Simulation summary

With PBE+D3(BJ), we obtain for trigonal hafnium oxide (HfO2) [#164] (strained +1.8% in shear between [11-20] and [0001]) a static relative permittivity of 18. Experimentally, unstrained HfO2 (phase not stated) has a static permittivity of 24.

With r²SCAN, we obtain for Ge3N4 [P31c] (-2.4% biaxial strain in the (0001) plane, other dimensions held) a static relative permittivity of 9. As measured, Ge3N4 (amorphous) has a static permittivity of 8 (CVD film).

With GGA-PBE, we obtain for half-Heusler GeHfPt (remark: doubtful) a static relative permittivity of 21.

With GGA-PBE, we obtain for trigonal indium scandium aluminum nitride (In3ScAl2N6) [#157] (-0.8% strain applied along the [11-20] axis) (remark: doubtful) a static relative permittivity of 12.

With GGA-PBE, we obtain for tetragonal PbTiO3 [P4mm] a static relative permittivity of 33. Experiment gives it a static permittivity of 190 (perovskite, practical ceramic, possibly modified).

Calculations on cubic INa3O [#221] ((001) plane strained biaxially by -1.2%) with GGA-PBE yield a static relative permittivity of 8.

With GGA-PBEsol, we obtain for rhombohedral CaSeTeZn [#160] a static relative permittivity of 9.

With GGA-PBEsol, we obtain for tetragonal lithium scandium oxide (LiScO2) [#92] a static relative permittivity of 8.

Calculations on hexagonal MoS2Se2W [#187] (+2% strain applied along the [1-100] axis) with PBE+D3(BJ) (remark: doubtful) yield a static relative permittivity of 13.

With GGA-PBEsol, we obtain for B2 ClCs a static relative permittivity of 8. In experiments on it, the static permittivity is 7.2 (table mostly at 300 K).

With GGA-PBEsol, we obtain for rhombohedral Cl2Li5N [#166] a static relative permittivity of 10.

With revPBE+D3(BJ), we obtain for wurtzite BeSe a static relative permittivity of 7.

With GGA-PBEsol, we obtain for rhombohedral Li2O6SbTa [#146] (strained +3% in shear between [0001] and [11-20]) a static relative permittivity of 24.

With GGA-PBEsol, we obtain for hawleyite (CdS) (+2% strain applied along the [001] axis) (remark: doubtful) a static relative permittivity of 10. As measured, unstrained CdS (P63mc) has a static permittivity of 8.7 (300 K).

Calculations on GeSiO4 [Cmmm] (-1.2% uniaxial strain along [001]) with GGA-PBEsol yield a static relative permittivity of 12.

With r²SCAN, we obtain for half-Heusler CoSbTi (-1.2% strain applied along the [110] axis) a static relative permittivity of 29.

With GGA-PBEsol, we obtain for trigonal magnesium zinc oxide (MgZnO2) [#156] ((0001) plane strained biaxially by +3%) a static relative permittivity of 8.

Calculations on 4H-SZn [#186] (initialized in form 1 of P63mc) with GGA-PBE yield a static relative permittivity of 9. As measured, SZn (F-43m) has a static permittivity of 8.9 (300 K, oscillator fit to infrared reflectivity).

Calculations on trigonal Ga2SSe [#164] with PBE+D3(BJ) (remark: doubtful) yield a static relative permittivity of 9.

Calculations on Sc2AlGaN4 [Pmmm] with GGA-PBEsol (remark: doubtful) yield a static relative permittivity of 116.

Calculations on trigonal lanthanum titanium bismuth oxide (LaTiBiO6) [#149] with GGA-PBE yield a static relative permittivity of 30.

With GGA-PBEsol, we obtain for rock-salt BrNa ((001) plane strained biaxially by -3.6%) a static relative permittivity of 6. Measurements on unstrained BrNa (Fm-3m) find a static permittivity of 6.4 (table mostly at 300 K).

Calculations on α-Ga2O3 [#167] with GGA-PBE yield a static relative permittivity of 16. As measured, Ga2O3 (alpha, corundum, R-3c) has a static permittivity of 12.14 (film, in the basal plane, 300 K, infrared ellipsometry with LST relation).

Calculations on hexagonal tungsten sulfide (WS2) [#194] (+3% strain applied along the [11-20] axis) with PBE+D3(BJ) yield a static relative permittivity of 12.